Simulation summary

| crystal | symmetry | functional | mean atomic volume [Å^3/atom] | lab value |
|---|---|---|---|---|
| VO | Pmmn, no. 59 | r²SCANh | 9.8 | VO (Fm-3m): volume = 8.57 Å³/atom (diffraction) |
| LiBH4 | F-43m | PBE | 7.9 | - |
| Mg2As2O5 | C2/c | PBE | 17.1 | - |
| Os2ReNb | P4/mmm, no. 123 | r2SCAN | 15.1 | - |
| ClOF3 | I-4 | r²SCAN+rVV10 | 14.6 | - |
| CuMgLi | Pnma, no. 62 | r2SCAN | 15.4 | - |
| Na2S2O7 | Fmm2 | HSE06 | 13.9 | Na2S2O7 (P-1): volume = 12.47 Å³/atom (diffraction) |
| V2Co2O7 | C2/m, no. 12 | r²SCAN+U | 11.5 | V2Co2O7 (P21/c): volume = 11.71 Å³/atom (diffraction) |
| Hf2CS MAX phase | P63/mmc | PBE | 15.0 | - |
| Eu2Ba2Sb2O | I4/mmm, no. 139 | PBE | 32.1 | - |
| CdCu3Cs2Se4 | P42/mcm, no. 132 | r2SCAN | 25.7 | - |
| defect chalcopyrite Hg2GeSe4 | I-4 | PBE | 28.2 | volume = 25.93 Å³/atom (diffraction) |